monoclinic hafnia (1 0 0) surface in P2_1/c, no. 14, 10.0 Å slab by sX-LDA -> theoretical lowest direct band-gap energy E_dir 4.863 eV [experimental value: bulk HfO2 (monoclinic, P21/c): smallest direct gap 5.61 eV (powder, 300 K, diffuse reflectance)]
Ca2NF (calcium nitride fluoride) in Fd-3m, no. 227, (0 0 1) surface, 9.9 Å slab by DFT (r2SCAN) -> theoretical lowest direct band-gap energy E_dir 1.609 eV